First-principles data

formula  space group  case  theory  remark  result  experiment
SnGe3  Cc  -  GGA-PBE  -  average volume per atom 25.1 Å^3/atom  -
Cr2CGe MAX phase  P63/mmc  -  LAK  -  electronic DOS in a window of about ±0.4 eV centered on the Fermi energy 0.867 states/eV per atom  -
quartz (SiO2)  P3_121  (0001) face, thickness t = 5.5 Å  GGA-PBE  -  surface energy γ 2.23 J m⁻²  SiO2 (quartz, P3121): mean surface energy 0.78 J/m² (powder)
Ti2HfCN2  Immm  -  WC  -  electronic DOS in a window of about ±0.4 eV centered on the Fermi energy 0.335 states/eV per atom  -
Ni6As2P  P-6  -  PW91  -  calculated VBM–CBM gap 0.00 eV  -
(0001) C40 TaSi2 surface  P6_422  thickness t = 10.9 Å  revPBE  doubtful: it includes the strain energy of another functional's geometry  surface energy γ 2.21 J m⁻²  -
HfZr  P-6m2  (11-20) surface, 4.8 Å film  r2SCAN meta-GGA  -  calculated VBM–CBM gap 0.00 eV  -
C  I4_1/amd  neutral H interstitial defect (H_i), 32-atom supercell at -1% equibiaxial strain parallel to (001), pure elements as reservoirs  GGA-PBEsol  -  energy of formation 5.38 eV  -
Sn4Se5S3  Cm  atomically thin sheet, 3L  rVV10  doubtful  valence band maximum below the vacuum level 6.07 eV  -
FeCoPtNi  Pm  -  GGA-PBEsol  -  total magnetic moment per atom 1.31 μ_B/atom  Fe0.25Co0.25Ni0.25Pt0.25 (alloy, Fm-3m): saturation moment per atom 1.456 μB (50 K, isothermal magnetization curve)
La4MgZn3  Im-3m  -  PW91  doubtful: it includes the strain energy of another functional's geometry  mixing energy relative to LaZn and LaMg in the Pm-3m structure 21.82 meV per atom  -
MgSn5O6  Cm  atomically thin sheet, 2L  HSE03  doubtful  valence band maximum below the vacuum level 5.17 eV  -
(001) FeF2 surface  P4_2/mnm  thickness t = 5.6 Å  GGA-PBE  not the ground state  total magnetic moment per atom 1.33 μ_B/atom  -
(100) Mg3SSeTe surface  Imm2  thickness t = 4.3 Å  GGA-PBEsol  doubtful: the cells may differ in a second way, such as a distortion that only some of them made, so their differences needn't come from the stated change  surface energy γ 0.40 J m⁻²  -
(10-10) MgCdZnTe3 surface  P6_3mc  thickness t = 11.6 Å  GGA-PBEsol  -  surface energy γ 0.26 J m⁻²  -
Zn4TeSe3  P-43m  -  DFT-LDA  -  electron effective mass 0.08 mₑ  -